Simulation summary

| formula | symmetry | system | theory | result | expt. |
|---|---|---|---|---|---|
| Nb5O12 | C2, No. 5 | +0.8% biaxial strain in the (100) plane | PBE | total energy per atom referenced to zero strain 0.703 meV/atom; average of the two in-plane principal stresses (tension taken as positive) 0.779 GPa | - |
| LaGd3O6 | P3m1, No. 156 | - | PBE | max. atomic spin moment m_s 6.790 μ_B | - |
| ordered Sn0.25Si0.25Ge0.5 | P3m1, No. 156 | -1.5% uniaxial strain along [11-20] | GFN1-xTB (tight binding) | total energy per atom referenced to zero strain 1.218 meV/atom; stress along the uniaxial loading direction (positive for tension) -1.010 GPa | - |
| W2SeTe3 | P3m1 | - | PBE0 | calculated E_g 1.65 eV | - |
| calcium selenate (CaSeO4) | F-43m, No. 216 | - | PBEsol | density ρ 3.023 g/cm^3; ⟨d_NN⟩ 1.882 Å; unit cell dimension a 7.381 Å; ⟨d⟩ from the Ca site to its 12 NNs 3.052 Å | CaSeO4 (tetragonal, I41/a): density = 3.93 g/cm³ |
| rock-salt tin monosulfide | - | - | LDA | G_VRH 36.63 GPa; Young's modulus (Voigt–Reuss–Hill average) 92.69 GPa; C11 169.7 GPa; C12 13.85 GPa; C44 20.90 GPa; Poisson's ratio from the Hill-averaged bulk and shear moduli 0.265 | SnS (Pnma): shear modulus = 23.1 GPa (at room temperature, from the speeds of sound, on a sintered polycrystal), Young's modulus = 39.6 GPa (ultrasonic pulse echo), Poisson's ratio = 0.37 (ultrasonic pulse echo) |
| rock-salt LiCl | Fm-3m | - | BLYP | cell volume per atom 17.8 Å³/atom | volume = 17.00 Å³/atom (diffraction) |
| silicon (Si) | - | 2D slab | r²SCAN | lowest zone-centre optic mode frequency (negative when imaginary) -99.62 cm^-1 | - |